Within HSE06, CuLuTe2 (P6_3mc) is found to have a calculated lowest direct bandgap of 2.03 eV.

Within r2SCAN, NiFeB2 (Pmmn) is found to have a modulus of rigidity of 147 GPa and a tensile modulus of 372 GPa.

BaGa2SnSe6 (P1) was studied in HSEsol, where its E_form equals -1.0 eV/atom.

When Li4SiO4 (P21/m) is measured, the formation enthalpy is -543.2 kcal/mol (single crystal, 298 K). Li4SiO4 (C2) was studied in a learned potential, on a structure that the potential relaxed and DFT didn't, where its MLIP-relaxed volume (no DFT relaxation) equals 8.98 Å³/atom, its ΔEf with both energy and relaxation from an ML potential instead of DFT equals -2.634 eV/atom and its energy relative to competing phases from a machine-learning potential, on a geometry optimized with the potential but not with DFT equals 47 meV/atom.

As measured, Ga2CdTe4 (I-4) has a volume of 31.32 Å³/atom (diffraction). defect chalcopyrite Ga2CdTe4 (I-4) was studied in r2SCAN, where its mean atomic volume equals 33 Å³/atom.

Within r2SCAN+U, NiMg7O8 (P4/mmm) is found to have a maximum atomic magnetic moment μ_max of 1.66 μ_B, a magnetic polarization J of 0.00 T and a lowest energy among non-FM spin configurations, referenced to FM of -93 meV per magnetic atom.

Au2KSbP2 (C2/c) was studied in r2SCAN+rVV10, where its density equals 7.18 g/cm^3 and its cohesive energy equals 3.35 eV/atom.

Within r2SCAN, NaCl3 (Cmcm) is found to have an E_form of -1.1 eV/atom.

In the lab, IrO2 (P42/mnm) shows a formation enthalpy of -242 kJ/mol, or -0.837 eV/atom. IrO2 (Pa-3) was studied in PBE, where its E_form equals -0.7 eV/atom.

VI2 (Pnma) was studied in r2SCAN, where its mean atomic volume equals 33 Å³/atom.

Within PBE, Al2Cr15Lu2 (R-3m) is found to have a calculated band gap of 0.0 eV.

Within r2SCAN, CuTlPSe3 (P2_1/c) is found to have an ε∞ (r2SCAN) of 7.85.

Within r2SCAN, CsBiO3 (R-3) is found to have an E_form of -1.2 eV/atom.

Within r2SCAN, BaK2Br6 (P4/mmm) is found to have a net magnetization of 0.0 μB/atom.

In experiments on SiC (cubic, beta, F-43m), the formation enthalpy is -65.3 kJ/mol, or -0.338 eV/atom (298.15 K). 24R-SiC (R3m) was studied in PBE, where its E_form equals -0.2 eV/atom.

Experimentally, Ga0.5In0.5Sb (alloy, F-43m) has a band gap of 0.43 eV. CuPt-ordered GaInSb2 was studied in HSE06, where its calculated band gap equals 0.2 eV.

AuAgTe (Cmcm) was studied in r2SCAN+rVV10, where its E_form equals 0.0 eV/atom.

CsKAgSb (Pnma) was studied in r2SCAN+rVV10, where its mean atomic volume equals 37 Å³/atom.

Within r2SCAN, AlPt2Ca (P6_3/mmc) is found to have an E_form of -1.0 eV/atom.

Within r2SCAN+U, MoNiNaF6 (P-31c) is found to have a mean atomic volume of 13 Å³/atom.

Within r2SCAN+rVV10, Eu2AlS3Br (P21) is found to have an E_form of -1.9 eV/atom.

AlRbF4 (P-62m) was studied in r2SCAN, where its density equals 3.58 g/cm^3, its decomposition energy ΔEd (compound minus competing phases) equals 8 meV/atom and its cohesive energy equals 4.95 eV/atom.

Within r2SCAN, PdNi4YP3 (Cmcm) is found to have a density of 7.04 g/cm^3, a cohesive energy of 4.85 eV/atom and a Fermi-level density of states of 0.62 per eV per atom.

Within r2SCAN+rVV10, ZnCs3ICl4 (I4/mcm) is found to have a calculated band gap of 4.4 eV.